Within DFT-r2SCAN, Cs6GaSb4Tl (#23) is found to have a mean atomic volume of 47.5 Å³ per atom.
Ba2CdSe3 (Pnma) (temperature: 300) was studied in Boltzmann equation in the hybrid HSE06, where its average κL at 300 K (HSE06, BTE) equals 1.01 W m-1 K-1, its phonon thermal conductivity κph in the direction where it is lowest, from the Boltzmann equation with HSE06 at 300 K equals 0.71 W m-1 K-1, its max-to-min anisotropy ratio of the phonon thermal conductivity at 300 K from HSE06 BTE calculations equals 2.03, its avg. phonon linewidth/frequency (300 K, BTE, HSE06) equals 2.29 % and its proportion of lattice thermal conductivity due to interband phonon tunnelling at 300 K (Boltzmann transport, HSE06) equals 13.63 %.
Within r²SCAN+rVV10, La7Te8 (#63) is found to have a magnetic moment of 0.00 μ_B/atom.
Within DFT-HSE06, BiGaO3 (#161) is found to have a calculated band gap Eg of 4.44 eV.
chromium oxyhydroxide (#31) was studied in r²SCAN+U, where its mass density equals 4.51 g/cc. When CrO(OH) (bracewellite, Pnma) is measured, the density is 4.47 g/cm³ (single crystal).
Within r²SCAN+D4, GeSiTe (Cmcm) is found to have a K0 of 34 GPa.
Ba2Te (#62) was studied in DFT-r2SCAN, where its ΔHf equals -1.31 eV/atom.
Within HSE06+D3, C10H17 (#2) is found to have a calculated band gap Eg of 3.57 eV.
Within DFT-HSE06, Ba3PbTe4 (#63) is found to have a calculated Eg (direct) of 2.38 eV.
LiBeSb (F-43m) was studied in DFT-HSE06, where its calculated Eg (direct) equals 2.63 eV and its bandgap calculated with spin–orbit coupling (SOC) equals 1.30 eV.
LuNbO3 (#4) was studied in r²SCAN+rVV10, where its mean atomic volume equals 12.2 Å³ per atom.
Ca2ThGeMo2O12 (I41/a) was studied in DFT-HSE06, where its calculated band gap Eg equals 4.58 eV.
CaGe2Zn2 (#12) was studied in DFT-r2SCAN, where its mean atomic volume equals 19.1 Å³ per atom. Measurements on CaGe2Zn2 (I4/mmm) find a volume of 19.23 Å³/atom (diffraction).
Within DFT-r2SCAN, the (01-12) surface of LuCuO2 (R-3m) is found to have an ionisation energy of 4.70 eV.
Within DFT-r2SCAN, B4Be2GeO28Si5Sr8 (#3) is found to have a ΔHf of -3.04 eV/atom.
The (100) surface of GeO2 (P2/m) was studied in DFT-r2SCAN, where its γ_surf equals 0.99 J/m².
Within the Wannier-Mott model (on r²SCAN's masses and permittivity), Au3BrRb4 (#63) (remark: by the Wannier-Mott model) is found to have a calculated Eb of the optical-gap exciton of 0.20 eV.
Within r²SCAN+rVV10, zirconium dichloride (#194) is found to have a mean atomic volume of 21.4 Å³ per atom. As measured, ZrCl2 (R3m) has a volume of 21.33 Å³/atom (diffraction).
Within r²SCAN, for the best-conducting or the mean polarisation, Zr6S (F222) (wavelength: 633, thickness: 10) is found to have a lowest plasmon energy (best-conducting or mean polarization) of 17.72 eV.
BiMnNiO6Tl (#7) (double counting: following, bands: r2scan, kelvin: 600, wavelength: 633) was studied in r²SCAN+DMFT at 600 K with no U on the anions, paramagnetic, at long wavelengths, where its long-wavelength refractive index from DMFT equals 2.98.
O4RaSc2 (#62) was studied in an independent-particle absorption spectrum (r²SCAN, shifted to HSE06's gap) (remark: 0.80 eV above the gap), where its photon energy at which the absorption coefficient reaches 1 μm⁻¹ equals 5.41 eV.
CuAlSi2As4 (P-42c) was studied in DFT-HSE06, where its calculated band gap Eg equals 0.78 eV.
Within DFT-r2SCAN, Be2NiO3 (#131) (temperature: 300) is found to have a four-phonon scattering rate of heat-carrying phonons normalized to their total rate at 300 K (Boltzmann equation, r2SCAN functional) of 2.7 % and a κ-weighted median phonon MFP (r2SCAN, BTE, 300 K) of 81.7 nm.
The (110) surface of Rb2PbUO6 (Fm-3m) was studied in DFT-r2SCAN, where its γ_surf equals 0.82 J/m².
Within r²SCAN+rVV10, the (141) (NO)F·4HF surface (#9) is found to have a γ_surf of 0.20 J/m².
scandium monocarbide (#59) was studied in DFT-r2SCAN, where its magnetic moment equals 0.04 μ_B/atom.
LiS2Sc (#186) was studied in GW (G₀W₀@r²SCAN), where its calculated band gap Eg equals 3.64 eV.
Within Boltzmann equation in the hybrid HSE06+D3, Ge2SiAs (R-3m) (temperature: 300) (remark: without scattering by electrons, k-mesh untested) is found to have an average κL at 300 K (HSE06, BTE) of 29.90 W m-1 K-1, a phonon thermal conductivity κph in the direction where it is lowest, from the Boltzmann equation with HSE06 at 300 K of 10.53 W m-1 K-1 and a max-to-min anisotropy ratio of the phonon thermal conductivity at 300 K from HSE06 BTE calculations of 3.76.
TlAuS (C2/m) was studied in DFT-r2SCAN, where its magnetic moment equals 0.00 μ_B/atom.
GaO7SbScY (#46) was studied in DFT-r2SCAN, where its mean atomic volume equals 11.6 Å³ per atom.
AuBa2Bi (#225) was studied in AMSET without the carriers' screening of phonons (r²SCAN's bands fitted to HSE06's, with spin-orbit coupling), where its n-type carrier mobility at 300 K computed with AMSET equals 367 cm²/(V s), its maximum n-type power factor at 300 K (AMSET) equals 52.5 μW/(cm K²), its n-type Seebeck coefficient S (10¹⁹ cm⁻³, 300 K, AMSET) equals -274 uV/K, its maximum figure of merit zT under electron doping at 300 K using an assumed lattice thermal conductivity equals 0.88, its electron drift mobility along the second-best axis at T = 300 K from AMSET equals 367 cm²/(V s) and its electron POP scattering rate at 300 K (undoped crystal) equals 30.5 per ps.
Within DFT-PBEsol, the (201) Be4CuSc surface (#65) is found to have a work function φ of 4.29 eV.